Calculated properties

Crystal	Symmetry	System	Functional	Remark	Result
o-trizirconium tetranitride	-	fluorine interstitial	the study of a defect (r2SCAN, against HSE06's band edges)	-	mid-gap defect formation energy in the most favourable chemical-potential limit 2.76 eV; interstitial formation energy at mid-gap (elemental reference) -1.81 eV
ordered CdTe₀.₅Se₀.₅	No. 115	-	r2SCAN+rVV10	-	shear modulus G 14 GPa; modulus of elasticity 38 GPa
chromium monouranate	No. 60	-	DFT-HSE06	-	site magnetic moment (max.) 2.43 μ_B; μ0M 0.64 T; lowest energy among non-FM spin configurations, referenced to FM 2 meV per magnetic atom
ZrFe6Sn6	P6/mmm	(10-11) surface	DFT-r2SCAN	-	surface formation energy 1.06 J m⁻²
Sn₃WO₆	No. 148	-	DFT-r2SCAN	-	E_form -1.65 eV atom⁻¹
Zr₂CoCuSn₂	No. 115	-	DFT-PBEsol	-	E_form -0.56 eV atom⁻¹
Zr₆₃Ni	No. 229	non-spin-polarized	DFT-r2SCAN	-	theoretical density 6.56 g/cm³; cohesive energy 5.58 eV atom⁻¹; Fermi-level density of states 1.45 per eV per atom
AgHg₂AlSe₄	No. 121	-	r2SCAN+rVV10	-	theoretical density 6.66 g/cm³; energy relative to competing phases 17 meV atom⁻¹; cohesive energy 2.85 eV atom⁻¹
Sb₃AsTe₃(0001) surface	No. 166	-	r2SCAN+rVV10	-	work function 4.31 eV
Ag₃AsSe₄	No. 31	-	DFT-HSE06	-	mean atomic volume 26.4 A^3/atom
Ca₂CdP₂	No. 36	-	HSE06+D3	-	E_form -1.07 eV atom⁻¹
Cu₂HgSnTeS₃(010) surface	No. 8	-	DFT-r2SCAN	on (010), next to Hg and S	kinetic barrier to dissociative adsorption of H₂ gas with the r2SCAN meta-GGA 0.843 eV; energy of the H₂ dissociation transition state with the r2SCAN functional 0.84 eV
SrSCl	No. 71	-	PBEsol ΔSCF, scaled to measurement	-	predicted lowest Ce³⁺ 4f → 5d excitation energy 2.97 eV
BeAl₂SiN₄(210) surface	No. 7	-	HSE06, as a correction to r2SCAN	-	ionisation energy calculated with HSE06 6.94 eV; EA (HSE06) 0.52 eV
MgAl₂SiN₄	No. 31	-	r2SCAN+rVV10	-	theoretical density 3.22 g/cm³; energy relative to competing phases 4 meV atom⁻¹; cohesive energy 5.71 eV atom⁻¹
NbMo₅	No. 65	-	DFT-r2SCAN	-	theoretical density 9.92 g/cm³; energy relative to competing phases 0 meV atom⁻¹; cohesive energy 5.83 eV atom⁻¹; Fermi-level density of states 0.49 per eV per atom
CuHg₂AlTe₄(010) surface	No. 31	-	r2SCAN+rVV10	-	surface formation energy 0.27 J m⁻²
SrCuScSe₃	No. 63	-	DFT-r2SCAN	-	theoretical density 5.28 g/cm³; energy relative to competing phases -29 meV atom⁻¹; cohesive energy 4.58 eV atom⁻¹
GdAgGe	P-62m	-	DFT-r2SCAN	-	E_form -0.67 eV atom⁻¹
Mg4Nb2O9	P-3c1	-	DFT-r2SCAN	-	equilibrium crystal shape (ECS) elongation 1; flatness of the equilibrium crystal shape 1.128; relative area of the most exposed facet family in the Wulff construction 36 %; weighted surface energy γ̄ (Wulff shape) 1.28 J m⁻²; energy of formation of a 5 nm nanocrystal -2.891 eV atom⁻¹; ECS sphericity 0.94
Li₂Mn₃Si₃O₁₀	No. 15	-	r2SCANh	-	calculated direct band gap 3.90 eV; theoretical density 3.52 g/cm³; energy relative to competing phases 20 meV atom⁻¹
Ba2MnRuO6	R-3m	(11-20) surface	DFT-r2SCAN	-	surface formation energy 1.02 J m⁻²
SrMg₄Hg₃Si₈P₁₆	No. 82	-	r2SCANh	-	E_form -0.37 eV atom⁻¹
IrVO₅	No. 62	-	r2SCAN+U	-	calculated band gap 0.00 eV
chalcopyrite CuBS₂	-	-	r2SCAN+rVV10	-	mean atomic volume 13.9 A^3/atom
AuScO₂	No. 194	-	derived from HSE06, and from the study of doping limits (r2SCAN, against HSE06's band edges)	-	separation of the n-type and p-type Fermi-level pinning energies 2.46 eV
CaHf₃N₄	No. 65	-	DFT-r2SCAN	-	total magnetic moment per atom 0.00 Bohr magnetons per atom
AgZnGaS₃	No. 122	-	DD-RSH-CAM with spin-orbit coupling	-	calculated excess of the smallest direct bandgap over the fundamental bandgap at the DD-RSH-CAM level 0.00 eV
Ba₁₂MgAu₇(11-20) surface	No. 148	-	the study of adsorption in HSE06+D4 (starting from r2SCAN's structures)	-	adsorption energy E_ads of CO calculated using HSE06 with the D4 dispersion correction -1.42 eV
Ca3SnSi2O9	P21/c	(10-2) surface	DFT-r2SCAN	-	VBM depth below vacuum 5.66 eV
indium oxide hydroxide	No. 31	-	HSE06+D3	-	E_form -1.50 eV atom⁻¹
GdV₆Ge₆	No. 191	-	DFT-r2SCAN	the magnetic order is undecided	site magnetic moment (max.) 7.05 μ_B; μ0M 0.40 T; magnitude of the spin polarization at the Fermi level 4 %; lowest energy among non-FM spin configurations, referenced to FM 0.0 meV per magnetic atom